Computed values

Task: estimate the r2SCAN meta-GGA result for CdSbS2Br in C2/m (uniaxial strain ∥ [100]: +3%).
Answer: volume 25.7 Å³ per atom
Experimentally, unstrained CdSbS2Br (C2/m) has a volume of 24.56 Å³/atom (293 K, diffraction).

Q: What does MACE-MPA-0+D3(BJ) (machine-learned potential) give for YSc2Al2N5 in R3m (+0.75% biaxial strain parallel to (10-10))?
A: The volume is 10.8 Å³ per atom.

Q: What does DFT (PBEsol) give for KLaTe2 in R-3m?
A: The volume is 37.7 Å³ per atom.
In experiments on it, the volume is 38.36 Å³/atom (diffraction).

Task: estimate the PET-OMAD-S (machine-learned potential) result for ZrN in P-6m2.
Answer: volume 12.1 Å³ per atom
In the lab, ZrN (Fm-3m) shows a volume of 11.99 Å³/atom (diffraction).

Q: What does WC give for MoP in P6_3/mmc (initial symmetry P63/mmc)?
A: The volume is 14.3 Å³ per atom.
When MoP (P-6m2) is measured, the volume is 14.35 Å³/atom (diffraction).

Task: estimate the PBEsol+U result for rutile NiF2 in P42/mnm (+1.6% biaxial strain in the (001) plane).
Answer: volume 11.3 Å³ per atom
Experimentally, unstrained NiF2 (P42/mnm) has a volume of 11.11 Å³/atom (diffraction).

Q: What does DFT (PBEsol) give for ordered GaTe0.25Se0.25S0.5 in Pm?
A: The volume is 25.6 Å³ per atom.

Q: What does DFT (PBEsol) give for W8CoNiSi2 in P422?
A: The volume is 14.1 Å³ per atom.

Q: What does DFT-LDA give for epsilon-Mn (pressurized to 6 GPa)?
A: The volume is 9.9 Å³ per atom.
As measured, Mn (I-43m) at ambient pressure has a volume of 12.20 Å³/atom (diffraction).

Q: What does RPBE give for HfTeF2 in P4/mmm (+2% biaxial strain parallel to (001))?
A: The volume is 25.7 Å³ per atom.

Q: What does DFT (PBEsol) give for Mo3Ru6Co in P3m1 (-2.25% biaxial strain parallel to (0001))?
A: The volume is 13.3 Å³ per atom.

Task: estimate the Stillinger-Weber (force field) result for ordered Hg0.5Zn0.5S0.5Se0.5 in R3m (uniaxial strain ∥ [0001]: +1%).
Answer: volume 24.1 Å³ per atom

Q: What does PET-OMat-S (machine-learned potential) give for LaNi2P2 in I4/mmm?
A: The volume is 15.6 Å³ per atom.
Measurements on it find a volume of 15.47 Å³/atom (diffraction).

Q: What does DFT (PBEsol) give for Au5Ga in R32 (+2% biaxial strain parallel to (11-20))?
A: The volume is 17.0 Å³ per atom.

Q: What does PET-OMat-S (machine-learned potential) give for In5Sb4Bi in Imm2 (-1.5% biaxial strain parallel to (001))?
A: The volume is 36.8 Å³ per atom.

Task: estimate the PBE+D3(BJ) result for ordered In0.25Ga0.75Te in P3m1.
Answer: volume 31.0 Å³ per atom

Task: estimate the DFT (PBEsol) result for hexagonal BaCoO3 (+1% biaxial strain parallel to (0001)).
Answer: volume 13.1 Å³ per atom
As measured, unstrained BaCoO3 (P-6m2) has a volume of 13.11 Å³/atom (diffraction).

Task: estimate the SevenNet-l3i5 (machine-learned potential) result for Au3Ag5 in Pm (uniaxial strain ∥ [100]: +2%).
Answer: volume 18.2 Å³ per atom

Task: estimate the GFN1-xTB (tight binding) result for In2GaN3 in Cm.
Answer: volume 15.7 Å³ per atom

Task: estimate the rVV10 result for HfPtSe2Te2 in P3m1.
Answer: volume 26.8 Å³ per atom

Q: What does PBE+D3(BJ) give for AuSe2NbO7 in Cmcm?
A: The volume is 14.2 Å³ per atom.

Q: What does EAM (force field) give for Mo6PtAl in P-4m2 (uniaxial strain ∥ [100]: -1.5%)?
A: The volume is 16.1 Å³ per atom.

Q: What does DFT (PBE) give for Ga5AlAs6 in R3?
A: The volume is 23.7 Å³ per atom.

Q: What does DFT (PBE) give for ZrVN in Pmn2_1?
A: The volume is 13.2 Å³ per atom.

Q: What does DFT (PBEsol) give for HInO2 in Pmn2_1 (uniaxial strain ∥ [001]: +3%)?
A: The volume is 10.1 Å³ per atom.
In the lab, unstrained HInO2 (Pmn21) shows a volume of 9.80 Å³/atom (diffraction).

Task: estimate the DFT (PBEsol) result for YbGeP2 in P3m1.
Answer: volume 23.7 Å³ per atom

Q: What does rev-vdW-DF2 give for NbWMo2S8 in Pmm2 (uniaxial strain ∥ [100]: +0.8%)?
A: The volume is 18.2 Å³ per atom.

Q: What does optB88-vdW give for ZrTa2C3 in P-3m1?
A: The volume is 11.8 Å³ per atom.

Task: estimate the PET-OMat-S (machine-learned potential) result for B2 TiRu.
Answer: volume 14.6 Å³ per atom
As measured, it has a volume of 14.47 Å³/atom (diffraction).

Q: What does DFT (PBE) give for LaLuAl2O6 in P-3m1?
A: The volume is 12.7 Å³ per atom.

Task: estimate the DFT (PBEsol) result for MgCo3O4 in P3m1.
Answer: volume 11.2 Å³ per atom

Q: What does DFT (PBEsol) give for MgNi2P in Pnma (uniaxial strain ∥ [001]: -1%)?
A: The volume is 12.4 Å³ per atom.